Q: What does rev-vdW-DF2 give for Sb4PI (P4mm) (remark: doubtful)?
A: The lattice constant c is 12.05 Å and the mean distance to the nearest neighbour is 2.815 Å.

Q: What does r²SCAN+D3(BJ) give for Al2SeS (R3m) (remark: doubtful)?
A: The lattice constant c is 24.18 Å.

Task: estimate the GGA-PBEsol result for Si3C (R3m) (-1% strain applied along the [0001] axis).
Answer: lattice constant c 17.87 Å

Task: estimate the GGA-PBEsol result for Ba2NdSbO6 (R-3) (-3.6% uniaxial strain along [0001]).
Answer: lattice constant c 14.16 Å

Task: estimate the GGA-PBE result for intermetallic Ti2TaNi2Al11 (P4mm) (+3% (100) biaxial strain).
Answer: lattice constant c 16.34 Å, density 4.580 g/cm³, mean distance to the nearest neighbour 2.714 Å, shortest distance from Ni to its first shell of neighbours 2.543 Å, longest distance from Ni to its first shell of neighbours 3.002 Å and strain normal to the (100) plane -2.164 %

Task: estimate the rev-vdW-DF2 result for 1T-chromium disulfide.
Answer: lattice constant c 5.304 Å

Task: estimate the GGA-PBEsol result for nickel aluminum germanide (Ni9Al2Ge) (P4/mmm) (+2.25% (100) biaxial strain).
Answer: lattice constant c 10.81 Å, density 8.178 g/cm³, mean distance to the nearest neighbour 2.477 Å, shortest distance from Ni to its first shell of neighbours 2.475 Å, longest distance from Ni to its first shell of neighbours 2.554 Å and strain normal to the (100) plane -2.914 %

Task: estimate the GGA-PBE result for moncheite (platinum ditelluride) (-1% (10-10) biaxial strain).
Answer: lattice constant c 5.329 Å, density 9.743 g/cm³, mean distance to the nearest neighbour 2.717 Å, shortest distance from Pt to its first shell of neighbours 2.717 Å, longest distance from Pt to its first shell of neighbours 2.728 Å and strain normal to the (10-10) plane 0.591 %
As measured, unstrained PtTe2 (CdI2 type (C6), P-3m1) has a = 4.01, c = 5.2 Å. As measured, unstrained PtTe2 (moncheite, P-3m1) has a density of 10.16 g/cm³.

Q: What does GGA-PBE give for FeCo3 (P4/mmm) (-1% biaxial strain in the (100) plane)?
A: The lattice constant c is 7.064 Å, the density is 8.707 g/cm³, the mean distance to the nearest neighbour is 2.470 Å, the shortest distance from Fe to its first shell of neighbours is 2.484 Å, the longest distance from Fe to its first shell of neighbours is 2.539 Å and the strain normal to the (100) plane is 0.776 %.

Task: estimate the GGA-PBEsol result for SnMg2SiAs4 (I-4) (-2% (110) biaxial strain).
Answer: lattice constant c 11.07 Å, density 4.133 g/cm³, mean distance to the nearest neighbour 2.438 Å, shortest distance from Mg to its first shell of neighbours 2.576 Å, longest distance from Mg to its first shell of neighbours 2.633 Å and strain normal to the (110) plane 1.895 %

Task: estimate the GGA-PBEsol result for zirconium cobalt boride (ZrCo3B2) (P6/mmm) (-1% strain applied along the [11-20] axis).
Answer: lattice constant c 3.022 Å, density 8.023 g/cm³, mean distance to the nearest neighbour 2.165 Å, shortest distance from B to its first shell of neighbours 2.045 Å, longest distance from B to its first shell of neighbours 2.051 Å and mean transverse strain 0.315 %
As measured, unstrained ZrCo3B2 (P6/mmm) has a = 4.863, c = 3.043 Å (diffraction).

Task: estimate the GGA-PBE result for Mo3InTe3 (P63/m) (+1% uniaxial strain along [11-20]).
Answer: lattice constant c 4.602 Å, density 7.006 g/cm³, mean distance to the nearest neighbour 2.868 Å, shortest distance from Mo to its first shell of neighbours 2.653 Å, longest distance from Mo to its first shell of neighbours 2.889 Å and mean transverse strain -0.229 %
Experimentally, unstrained Mo3InTe3 (P63/m) has c = 4.591 Å.